| Compound | Space group | Case | experimental value | Method | Remark | Result |
|---|---|---|---|---|---|---|
| perovskite ZnGeO3 | Pnma, No. 62 | point defect Fe(Zn), substitution level 1/8 | - | hybrid DFT (HSE06) | - | theoretical width of the largest electronic gap close to EF 1.551 eV; theoretical energy gap between occupied and unoccupied states 1.429 eV; total magnetic moment per cell 4 Bohr magnetons; highest spin magnetic moment among all atomic sites 3.565 Bohr magnetons |
| Ti2PtNiSi2 | R3m | neutral Si vacancy (4-fold site), 24-atom cell | - | DD-PBE0 | - | theoretical width of the largest electronic gap close to EF 0.351 eV |
| CrZn2MgN4 | Pmn2_1, No. 31 | point defect Cd(Zn), substitution level 1/8 | - | hybrid DFT (HSE06) | - | theoretical width of the largest electronic gap close to EF 2.180 eV; theoretical energy gap between occupied and unoccupied states 2.180 eV |
| Mg2SiO4 | Fd-3m | - | Mg2SiO4 (forsterite, Pnma): band gap 8.8 eV | DSH | - | theoretical width of the largest electronic gap close to EF 9.109 eV; theoretical energy gap between occupied and unoccupied states 9.109 eV |
| HgCd4S3Te2 | Cm, No. 8 | point defect As(Te) (next to 2 Cd and 2 Hg), substitution level 1/6 | - | mBEEF | - | theoretical width of the largest electronic gap close to EF 0.487 eV; theoretical energy gap between occupied and unoccupied states 0.000 eV |
| PtSi3As2 | P1 | - | - | GW (G₀W₀@r2SCAN) | - | theoretical width of the largest electronic gap close to EF 0.927 eV; theoretical energy gap between occupied and unoccupied states 0.927 eV |
| SnCaK2O4 | P2/m, No. 10 | - | - | r2SCAN+D3(BJ) | - | theoretical width of the largest electronic gap close to EF 2.765 eV; theoretical energy gap between occupied and unoccupied states 2.765 eV |
| alpha-cristobalite GeO2 | - | point defect Cd(Ge), 12.5% Cd doping | undoped GeO2 (rutile, P42/mnm): band gap 4.68 eV (10 K, optical absorption) | hybrid DFT (HSE06) | - | theoretical width of the largest electronic gap close to EF 3.062 eV; theoretical energy gap between occupied and unoccupied states 1.070 eV; total magnetic moment per cell 2 Bohr magnetons; highest spin magnetic moment among all atomic sites 0.481 Bohr magnetons |
| Ga2SrB2O7 | R32, No. 155 | - | - | DD-r2SCANH | - | theoretical width of the largest electronic gap close to EF 8.097 eV; theoretical energy gap between occupied and unoccupied states 8.097 eV |
| AlCuSeTe | I2_12_12_1, No. 24 | point defect V(Te)^{0}, cell size N_atoms = 32 | - | hybrid DFT (HSE06) | - | theoretical width of the largest electronic gap close to EF 1.814 eV; theoretical energy gap between occupied and unoccupied states 1.814 eV |
| Ag3Na2KP2 | R-3m, No. 166 | point defect Cd(Ag), substitution level 1/12 | - | DFT (PBEsol) | - | theoretical width of the largest electronic gap close to EF 0.396 eV; theoretical energy gap between occupied and unoccupied states 0.000 eV |
| TiRb2Cl4Br2 | I4/mmm, No. 139 | point defect S(Cl), substitution level 1/16 | - | hybrid DFT (HSE06) | - | theoretical width of the largest electronic gap close to EF 2.062 eV; theoretical energy gap between occupied and unoccupied states 2.062 eV; total magnetic moment per cell 1 Bohr magnetons; highest spin magnetic moment among all atomic sites 0.567 Bohr magnetons |
| PtSSe | R-3m, No. 166 | vanadium replacing Pt, substitution level 1/8 | - | HSE06+D3(BJ) | doubtful: the moment doesn't fit the electron count, so bands are partly filled on this k-mesh | theoretical width of the largest electronic gap close to EF 0.539 eV; theoretical energy gap between occupied and unoccupied states 0.000 eV; total magnetic moment per cell 1.25 Bohr magnetons; highest spin magnetic moment among all atomic sites 1.756 Bohr magnetons |
| Pb4S2SeTe | P-1, No. 2 | - | - | rev-vdW-DF2 | - | theoretical width of the largest electronic gap close to EF 0.379 eV; theoretical energy gap between occupied and unoccupied states 0.379 eV |
| natrochalcite-type NaH3Co2Mo2O10 | - | point defect N(O) (next to 1 Mo), substitution level 1/20 | - | hybrid DFT (HSE06) | - | theoretical width of the largest electronic gap close to EF 2.128 eV; theoretical energy gap between occupied and unoccupied states 2.128 eV; total magnetic moment per cell 13 Bohr magnetons; highest spin magnetic moment among all atomic sites 2.936 Bohr magnetons |
| CuYF6 | R-3, No. 148 | - | - | DD-PBE0 | doubtful | theoretical width of the largest electronic gap close to EF 5.837 eV |
| FeMg2BaH8 | P-3m1, No. 164 | point defect O(i)^{0}, cell size N_atoms = 36 | - | hybrid DFT (HSE06) | - | theoretical width of the largest electronic gap close to EF 3.684 eV; theoretical energy gap between occupied and unoccupied states 3.684 eV |
| RuLaBa2O6 | R-3, No. 148 | point defect Ti(La), substitution level 1/4 | - | hybrid DFT (HSE06) | not the ground state | theoretical width of the largest electronic gap close to EF 1.584 eV; theoretical energy gap between occupied and unoccupied states 0.000 eV; total magnetic moment per cell 11 Bohr magnetons; highest spin magnetic moment among all atomic sites 2.199 Bohr magnetons |
| InGa2Al3P6 | P1 | - | - | HLE17 | - | theoretical width of the largest electronic gap close to EF 2.384 eV; theoretical energy gap between occupied and unoccupied states 2.384 eV |
| Ga4BAs3Sb2 | R3m, No. 160 | - | - | hybrid DFT (HSE06) | - | theoretical width of the largest electronic gap close to EF 0.433 eV; theoretical energy gap between occupied and unoccupied states 0.433 eV |
| Ca2GeS4 | P2_1, No. 4 | - | - | GW (G₀W₀@r2SCAN) | - | theoretical width of the largest electronic gap close to EF 4.252 eV; theoretical energy gap between occupied and unoccupied states 4.252 eV |
| CdGa5Al5O16 | Cm | Ge substituting for Ga (site 3 of 4), 1 in 5 | - | BEEF-vdW | - | theoretical width of the largest electronic gap close to EF 1.506 eV; theoretical energy gap between occupied and unoccupied states 0.000 eV |
| ScSbO4 | C2/c, No. 15 | point defect V(Sb)^{0}, cell size N_atoms = 24 | - | DFT (r2SCAN) | - | theoretical width of the largest electronic gap close to EF 2.064 eV; theoretical energy gap between occupied and unoccupied states 0.000 eV |
| PtSbAs | P2_13, No. 198 | point defect Pt(As)^{0}, cell size N_atoms = 48 | - | hybrid DFT (HSE06) | - | theoretical width of the largest electronic gap close to EF 0.387 eV; theoretical energy gap between occupied and unoccupied states 0.000 eV |
| Zn2Cd3Mg3S8 | P-4, No. 81 | - | - | DFT (PBEsol) | - | theoretical width of the largest electronic gap close to EF 2.020 eV; theoretical energy gap between occupied and unoccupied states 2.020 eV |
| ilmenite-type SnCaO3 | - | point defect Hf(Ca), substitution level 1/6 | undoped SnCaO3 (R-3): band gap 4.4 eV (powder, optical absorption) | hybrid DFT (HSE06) | - | theoretical width of the largest electronic gap close to EF 1.665 eV; theoretical energy gap between occupied and unoccupied states 1.450 eV |
| K3NaZn2Sn2 | Pm | neutral K vacancy (site 3 of 3), 32-atom cell | - | r2SCAN+D3(BJ)-ATM | doubtful: the moment doesn't fit the electron count, so bands are partly filled on this k-mesh | theoretical width of the largest electronic gap close to EF 0.231 eV; theoretical energy gap between occupied and unoccupied states 0.000 eV |
| PtS4F | P-1, No. 2 | - | - | DD-r2SCANH | - | theoretical width of the largest electronic gap close to EF 2.591 eV; theoretical energy gap between occupied and unoccupied states 2.591 eV |
| TiO2-II | - | point defect Co(Ti), substitution level 1/8 | TiO2 (Pbcn): band gap 3.18 eV (powder, nanostructure, valence-loss EELS and UV-VIS diffuse reflectance) | RS-DDH | - | theoretical width of the largest electronic gap close to EF 1.843 eV; theoretical energy gap between occupied and unoccupied states 1.843 eV; total magnetic moment per cell 1 Bohr magnetons; highest spin magnetic moment among all atomic sites 0.794 Bohr magnetons |
| Zn2HgCd3Se6 | Cm, No. 8 | point defect V(Zn)^{0} (site 2 of 2), cell size N_atoms = 36 | - | mBEEF | - | theoretical width of the largest electronic gap close to EF 1.187 eV; theoretical energy gap between occupied and unoccupied states 0.000 eV |
| VNbO5 | Pnma, No. 62 | point defect Zr(V), substitution level 1/4 | - | r2SCAN+D3(BJ)-ATM | - | theoretical width of the largest electronic gap close to EF 2.211 eV; theoretical energy gap between occupied and unoccupied states 0.000 eV |
| In2Ag2Se3Te | C2, No. 5 | point defect P(Te), substitution level 1/4 | - | hybrid DFT (HSE06) | - | theoretical width of the largest electronic gap close to EF 0.705 eV; theoretical energy gap between occupied and unoccupied states 0.000 eV |